{"formula": "Sc₂O₃", "sg": "P6₃/mmc, #194", "case": "at the lattice parameters of Ga₂O₃", "xc": "LC-ωPBE", "K_0 [GPa]": 376, "lab value": "unstrained Sc2O3 (Ia-3): bulk modulus 189 GPa (powder, equation of state)"}
{"formula": "ordered Zr₀.₇₅Ti₀.₂₅Sb", "sg": "P6̄m2, #187", "case": "P6̄m2 atomic arrangement with 50% mixed pairs", "xc": "MACE-MPA-0 (machine-learned potential)", "K_0 [GPa]": 93}